NiN6H12O4 [No. 12] by LDA => magnetization M 0.09 μ_B/atom
ThTi2O6 [No. 15] by PBEsol => mean atomic volume 12.0 Å³ per atom; vs measured: volume 12.07 Å³/atom (diffraction)